Computed values

Crystal & Space group & Case & Theory & Remark & Result & experiment \\
\hline
Ba2FeBiO6 & Fm-3m & - & MACE-MPA-0 (machine-learned potential) & not the ground state & bulk modulus 115 GPa & - \\
LiNiC$_{2}$O$_{6}$ & R-3 & - & r2SCAN & - & volume 8.8 Å³/atom & - \\
PtMo$_{2}$Si$_{2}$ & C2/m & on the lattice of CoMo2Si2 & r2SCAN & - & density of states within about 0.2 eV of the Fermi level 0.486 states/eV per atom & - \\
Sr$_{2}$HfFeO$_{6}$ & Fm-3m & - & PBEsol & - & density of states within about 0.2 eV of the Fermi level 0.364 states/eV per atom; spin polarisation near the Fermi level -100 %; shear modulus (Hill average) 108.1 GPa; Young's modulus (Hill average) 272.0 GPa; elastic constant C11 369.5 GPa; elastic constant C12 96.51 GPa & - \\
SbB4N5 & I-4 & - & PBE0 & - & computed band gap 1.48 eV & - \\
CsMg2Zn2As3 & Pmmm & - & SevenNet-l3i5 (machine-learned potential) & - & bulk modulus 29 GPa & - \\
Ti$_{2}$ZrMoTe$_{8}$ & P2/m & - & mBEEF & - & density of states within about 0.4 eV of the Fermi level 0.392 states/eV per atom; spin polarisation near the Fermi level 29.51 %; largest spin moment on one atom 2.045 μB & - \\
Ti2MnIr2PdAl2 & P-4m2 & - & RPA@r2SCAN & - & formation energy -0.86 eV/atom & - \\
C$_{10}$H$_{6}$S$_{2}$ & P-1 & at 1 GPa & rVV10 & - & lowest optical phonon at the zone centre (negative if imaginary) 41.52 cm⁻¹ & - \\
MnB & Cmcm & +0.8% biaxial strain in the (010) plane & PET-OMat-S (machine-learned potential) & - & volume 8.4 Å³/atom & unstrained MnB (Pnma): volume 8.58 Å³/atom (diffraction) \\
AgAl2Se4 & P-42m & - & r2SCAN & - & density 4.460 g/cm³; mean distance to the nearest neighbour 2.432 Å; lattice constant a 5.304 Å; lattice constant c 6.323 Å; mean distance from the Se site to its 3 nearest neighbours 2.474 Å & - \\
rhombohedral graphite (C) & R-3m & at 4 GPa & GFN1-xTB (tight binding) & - & volume 7.8 Å³/atom & C (R-3m) at ambient pressure: volume 8.74 Å³/atom (diffraction) \\
CsHI$_{2}$ & I4/mcm & -1.5% uniaxial strain along [100] & HSE06 & - & computed band gap 4.75 eV & - \\
LuNiF$_{5}$ & C2/c & - & r2SCAN & - & formation energy -3.43 eV/atom & - \\
yttrium oxide & R-3c & - & LDA (VWN) & doubtful: it includes the strain energy of another functional's geometry & energy relative to the Ia-3 structure 51.15 meV/atom & - \\
Y$_{3}$Mg$_{4}$Al$_{2}$ & C2/m & - & PET-OMat-S (machine-learned potential) & - & volume 24.4 Å³/atom & - \\
K$_{2}$CuAuCl$_{6}$ & I4/mmm & +0.5% biaxial strain in the (001) plane & HSE06 & doubtful: the step to a band edge, which was taken from another method's bands, may not hold here & computed smallest direct gap 1.098 eV & - \\
ZrPtS4 & P2/m & +1% uniaxial strain along [001] & TASK & - & computed smallest direct gap 1.388 eV & - \\
Mn2Ga3 & P4/m & spins ferromagnetic & MGGAC & - & net magnetic moment 1.20 μB/atom & - \\
B2 PdIn & - & - & r2SCAN & - & lattice constant a 3.267 Å; density 10.54 g/cm³; mean distance to the nearest neighbour 2.829 Å & a = 3.22 Å (CsCl type) \\
W$_{2}$VSnS$_{8}$ & Imm2 & -0.75% biaxial strain in the (010) plane & rVV10 & - & density of states within about 0.4 eV of the Fermi level 0.266 states/eV per atom; spin polarisation near the Fermi level 25.36 %; largest spin moment on one atom 1.038 μB; energy relative to the unstrained cell 1.472 meV/atom; mean in-plane stress, positive in tension -1.599 GPa & - \\
Ti$_{8}$Co$_{4}$SnSb$_{3}$ & Cm & - & HSE06 & - & density of states within about 0.4 eV of the Fermi level 0.496 states/eV per atom & - \\
LiSr$_{2}$CuO$_{4}$ & P4/mmm & on the lattice of LiSr2AgO4 & PBEsol & doubtful & computed band gap 0.27 eV & - \\
ScHf$_{3}$C$_{2}$Te$_{2}$ & P-3m1 & P-3m1 order with 17% unlike pairs & r2SCAN & - & formation energy -1.01 eV/atom & - \\
iron distannide & I4/mcm & - & PBEsol & - & density of states within about 0.2 eV of the Fermi level 0.535 states/eV per atom; spin polarisation near the Fermi level -25.45 %; largest spin moment on one atom 1.576 μB & ordered moment 1.7 μB (for Fe, at 5 K) \\
Mo$_{6}$Al$_{7}$ & R-3m & - & PET-OMat-S (machine-learned potential) & - & volume 15.0 Å³/atom & - \\
MnGe$_{2}$ & C2/m & - & HSE06 & - & density of states within about 0.2 eV of the Fermi level 0.190 states/eV per atom; spin polarisation near the Fermi level -75.79 %; largest spin moment on one atom 1.463 μB & - \\
Cd$_{2}$Zn$_{4}$S$_{5}$Te & P3 & -4.5% biaxial strain in the (0001) plane & PBEsol & - & mean electron effective mass 0.14 m_e & - \\
Ge$_{2}$H$_{6}$O$_{2}$S & Cmcm & -2.25% uniaxial strain along [010] & PBEsol+D3(BJ) & - & mean electron effective mass 0.77 m_e & - \\
RhCo$_{5}$ & P-62m & - & PBEsol & - & bulk modulus 241 GPa & - \\
Ca$_{3}$YPt$_{4}$ & I4/mmm & +1.5% uniaxial strain along [001] & HSE06 & - & computed band gap 0.00 eV & - \\
carbon ditelluride & Cmce & at 3 GPa & r2SCAN+D3(BJ) & - & longest distance from C to its first shell of neighbours 1.913 Å; change in volume -21.78 % & - \\